First-principles data

revPBE run on cubic Cu₃Pt in Pm3̄m finished: θ_D from elastic constants = 285.1 K
HSE06 run on monoclinic CdV₂O₆(010) slab in C2/m, 7.2-Å-thick slab finished: computed VBM–CBM gap = 4.3 eV
LDA run on rutile GeO2 in P42/mnm, (001) surface, 5.8 Å film finished: E_vac − E_CBM = 6.1 eV
PET-OMat-S (machine-learned potential) run on ζ-Fe2N-type W₂C(001) slab, 5.2-Å-thick slab finished: surface energy σ = 3.0 J/m2
rev-vdW-DF2 run on H2CoO2 in P-3m1, sheet, 2 layers finished: energy of cleavage = 0.5 J/m2
PBE run on rhombohedral Li₂TaNbO₆(112̄0) slab in R3̄, 7.8-Å-thick slab (remark: doubtful: the cell's symmetry or starting geometry may have kept it from a lower structure) finished: surface energy σ = 1.1 J/m2
PET-OMAD-S (machine-learned potential) run on hexagonal GaVC₂(112̄0) slab in P6₃mc, 5.0-Å-thick slab finished: surface energy σ = 2.0 J/m2
PET-OMAD-S (machine-learned potential) run on RuCuAg in I4mm finished: ΔE_f = 0.4 eV per atom
PET-OMAD-S (machine-learned potential) run on tetragonal CuO in P4₂/mmc finished: V/N = 11 Å³ per atom [lab value: CuO (C2/c): volume = 10.11 Å³/atom (diffraction)]
PBE run on B20 CoGe(001) slab, 4.6-Å-thick slab finished: mean distance to the closest neighbouring atom = 2.352 Å, film thickness (nucleus to nucleus) = 3.060 Å, shortest interatomic distance = 2.322 Å
PET-OMAD-S (machine-learned potential) run on monoclinic ordered Sn₀.₂₅Ge₀.₁₂₅Si₀.₆₂₅ in Cm finished: Hill-averaged shear modulus G_H = 34.49 GPa, Hill-averaged Young's modulus = 88.60 GPa
PBE run on monoclinic NaAgCl₂ in P2/m, neutral missing Na atom (site 2 of 2), vs. pure elements, 24 atoms/cell finished: E_f = 3.5 eV